DFT results

DFT-r2SCAN predicts that Zr₂S (No. 194) (ε_[0001] = +0.75%, uniaxial) has an average volume per atom of 20.5 Å^3/atom.
DFT-HSE06 predicts that Pb₄SiGe₃ (No. 156) has an average volume per atom of 31.1 Å^3/atom.
r²SCAN+D3(BJ) gives Zr₂SnS₂Se₄ (No. 156) (ε_[11-20] = -2.4%, uniaxial) an average volume per atom of 24.4 Å^3/atom.
BEEF-vdW predicts that NbTa₂Mo₃ (No. 38) has an average volume per atom of 17.0 Å^3/atom.
WC gives ZrHfCN (No. 119) an average volume per atom of 12.1 Å^3/atom.
DFT (LDA) predicts that InPS (No. 11) has an average volume per atom of 19.4 Å^3/atom.
GFN1-xTB (tight binding) gives ZB indium phosphide an average volume per atom of 26.7 Å^3/atom. Experimentally, InP (F-43m) has a volume of 25.03 Å³/atom (diffraction).
BEEF-vdW gives Mo6CuAg (Pm-3) an average volume per atom of 15.6 Å^3/atom.
SevenNet-l3i5 (machine-learned potential) gives FeIr₇ (No. 225) (at 15 gigapascals) (remark: not the ground state) an average volume per atom of 13.6 Å^3/atom.
DFT-r2SCAN predicts that potassium dichloroiodate (KICl₂) (No. 15) has an average volume per atom of 37.9 Å^3/atom. Experimentally, KICl2 (P21/c) has a volume of 33.47 Å³/atom (diffraction).
DFT (LDA) gives SiGe4C (P3m1) (+1.5% uniaxial strain along [1-100]) an average volume per atom of 18.0 Å^3/atom.
BLYP predicts that IrAgTe₄ (No. 10) (at 1 gigapascals) has an average volume per atom of 29.6 Å^3/atom.
DFT-r2SCAN gives CsRbAl₂S₄ (No. 5) an average volume per atom of 30.1 Å^3/atom.
DFT-r2SCAN predicts that zincblende magnesium telluride has an average volume per atom of 33.8 Å^3/atom. Experiment gives MgTe (P63mc) a volume of 32.42 Å³/atom (diffraction).
HSEsol gives Nb₃V₂Cr (No. 65) an average volume per atom of 14.9 Å^3/atom.
SCAN+rVV10 predicts that SrAgBi (No. 109) (at 4 gigapascals) has an average volume per atom of 28.3 Å^3/atom. Measurements on SrAgBi (P63/mmc) at ambient pressure find a volume of 29.10 Å³/atom (diffraction).
SevenNet-0 (machine-learned potential) gives MnGaSi (No. 139) (biaxial ε_∥ = -1%, (001) plane) (remark: doubtful: it relaxed to a cell whose proportions differ from the given one's by over 8%) an average volume per atom of 13.5 Å^3/atom.
DFT-PBEsol predicts that InB₃Sb₂As₂ (No. 160) has an average volume per atom of 18.9 Å^3/atom.
PET-MAD-S 1.6 (machine-learned potential) gives V5Ag (P2/m) an average volume per atom of 14.0 Å^3/atom.
vdW-DF3-opt1 predicts that LaOsGe₃ (No. 107) has an average volume per atom of 19.9 Å^3/atom.
r²SCAN+D4 gives In₂Al₂PSb₃ (No. 25) an average volume per atom of 29.3 Å^3/atom.
DFT-PBEsol gives Na₂Li₂SnO₄ (No. 12) (ε_[100] = +3%, uniaxial) an average volume per atom of 12.1 Å^3/atom.
DFT-HSE06 gives InAl₃As₂Sb₂ (No. 160) (biaxial ε_∥ = +1.5%, (0001) plane) an average volume per atom of 28.1 Å^3/atom.
DFT-HSE06 predicts that MoAuZn (No. 99) has an average volume per atom of 15.6 Å^3/atom.